DFT results

With WC, we obtain for wurtzite-stannite copper zinc tin sulphide an average volume per atom of 19.6 Å³ per atom. Experimentally, Cu2ZnSnS4 (I-4) has a volume of 20.02 Å³/atom (293 K, diffraction).
Calculations on ordered In0.8Ga0.2P0.2As0.8 (space group Cm) with HSE06 yield an average volume per atom of 26.7 Å³ per atom.